Computed values

YPbPI2 (P-6m2) was studied in rVV10, where its ΔEf equals -0.71 eV atom⁻¹.
Within PET-OMat-S (machine-learned potential), β-LiPb is found to have a V/N of 22.7 Å^3/atom. As measured, it has a volume of 21.84 Å³/atom (diffraction).
HfZrTi2Mo2N6 (Pm) (+1% isotropic strain within the (001) plane) was studied in PBE, where its V/N equals 10.8 Å^3/atom.
murashkoite (FeP) (-1% isotropic strain within the (010) plane) was studied in PET-OMat-S (machine-learned potential), where its E_strained − E_unstrained equals 2.583 meV atom⁻¹ and its average in-plane stress (tensile positive) equals -3.566 GPa.
Within PBE, Ga3AlAs4 (Amm2) (at 4 GPa) is found to have an orientationally averaged effective hole mass (harmonic average) of 0.123 m₀.
MgAg2In (Fm-3m) was studied in vdW-DF-C09, where its minimum optical phonon frequency ω_min at the Γ point (imaginary modes negative) equals 95.39 cm^-1.
Within PBEsol, LaPd2Ge2 (I4/mmm) is found to have a DOS within ~0.2 eV of EF of 0.563 states/eV per atom.
Within r2SCAN+rVV10, Bi (P4/nmm) (remark: doubtful) is found to have a DOS within ~0.4 eV of EF of 0.539 states/eV per atom.
Within rev-vdW-DF2, NbMoN2 (P-6m2) (pressure: 2.5 GPa) is found to have a DOS within ~0.2 eV of EF of 0.396 states/eV per atom.
Within LDA, Co (Fd-3m) is found to have a V/N of 10.5 Å^3/atom. As measured, Co (Fm-3m) has a volume of 11.13 Å³/atom (291 K, diffraction).
BaSr2Ru3O9 (P4/mmm) (-3% [100] uniaxial strain) was studied in PBE, where its calculated energy gap equals 0.00 eV.
Within PBEsol, TaNi3Cu3Ga (Pmmm) (pressure: 8 GPa) is found to have a relative volume change of -3.694 %.
LaAl2Ge2 (P-3m1) was studied in PBEsol, where its V/N equals 22.0 Å^3/atom. In the lab, it shows a volume of 22.43 Å³/atom (diffraction).
Be15Gd6Pd8 (Fm-3m) was studied in PBE+U, where its V/N equals 14.7 Å^3/atom.
Within PBEsol, SnSi4C (Cm) (-1.5% biaxial strain in the (010) plane) (remark: doubtful) is found to have a DOS within ~0.4 eV of EF of 0.111 states/eV per atom.
Within PBEsol0, CaF2 (Pnnm) is found to have a calculated energy gap of 9.70 eV. In experiments on CaF2 (fluorite, Fm-3m), the band gap is 12.0 eV.
MgCdZn2O4 (Pm) was studied in mBJ, where its orientationally averaged effective hole mass (harmonic average) equals 1.230 m₀.
InB2AlN4 (P3m1) was studied in MACE-MPA-0 (machine-learned potential), where its minimum optical phonon frequency ω_min at the Γ point (imaginary modes negative) equals 73.31 cm^-1.
BiSbSe3 (R3m) (at 8 GPa) was studied in LAK, where its DOS within ~0.2 eV of EF equals 0.097 states/eV per atom.
Within PBEsol, CdMnSe2 (Cm) (+1.6% isotropic strain within the (010) plane) is found to have a net spin moment of 0.00 Bohr magnetons per atom.
SnSi5C6 (P3m1) was studied in PBEsol, where its orientationally averaged effective hole mass (harmonic average) equals 0.611 m₀.
Within r2SCAN, a sheet of ScInNb2S4Se4 (remark: doubtful) is found to have a CBM depth below vacuum of 5.63 eV.
Within r2SCAN+rVV10, ScGaN2 (R-3m) is found to have a calculated energy gap of 1.83 eV.
A nanosheet of ZrTiSn2S8 (both in-plane lattice constants changed by -3%) was studied in LDA, where its E_vac − EF equals 6.45 eV.
Within Stillinger-Weber (force field), Cd3ZnSe4 (P2_1) is found to have an arithmetic mean of the Voigt and Reuss shear moduli of 31.31 GPa, a Young's modulus (Voigt–Reuss–Hill average) of 79.43 GPa, a ν (Hill average) of 0.268, a polycrystalline longitudinal sound velocity of 4.182 km s⁻¹, a speed of sound (shear waves, polycrystal) of 2.353 km s⁻¹ and a θD from elastic constants of 261.9 K.
Nb2VNi9 (P6_3mc) was studied in PBE, where its largest local spin magnetic moment μ_spin equals 1.580 μB.
BiGaS3 (R3c) was studied in PET-OMAD-S (machine-learned potential), where its ΔEf equals -0.43 eV atom⁻¹.
LiOH (R3m) was studied in MACE-MPA-0+D3(BJ) (machine-learned potential), where its bulk elastic modulus equals 62 GPa. Experimentally, LiOH (P4/nmm) has a bulk modulus of 11.4 GPa (neutron powder diffraction).
Within r2SCAN, cubic Mg2Sn is found to have a m.p. of 1137 K. In experiments on Mg2Sn (Fm-3m), the melting point is 1051 K.
Hf3Zr2C5 (R-3m) (-1% [0001] uniaxial strain) was studied in PBEsol, where its average lateral strain equals 0.228 %.
ZrTaSiGe (Pmmm) (pressure: 4 GPa) was studied in PBE, where its largest Si–ligand distance in the first coordination shell equals 2.689 Å and its relative volume change equals -2.764 %.
Within EAM (force field), TaWCo6 (P-6m2) ((0001) biaxial strain, ε∥ = +1.5%, ε⊥ = 0) is found to have an E_strained − E_unstrained of 8.469 meV atom⁻¹ and an average in-plane stress (tensile positive) of 7.152 GPa.